Calculated properties

At the PBEsol level, body-centered tetragonal indium metal (P = 1 GPa) shows an electronic density of states near the Fermi level (within about 0.2 eV) of 0.437 states/eV per atom, a mean Fermi speed of 15.36 10⁵ m/s, a direction-averaged Drude plasma frequency of 10.94 eV, an intraband plasma energy for polarisation parallel to the basal plane of 11.13 eV, a free-carrier plasma energy in the c direction of 10.53 eV and a bulk resistivity × MFP, directional mean of 6.796 10⁻¹⁶ Ω m². Experimentally, In (I4/mmm) at ambient pressure has a plasma energy of 10.9 eV (unrestricted Drude plus two-Lorentz fit).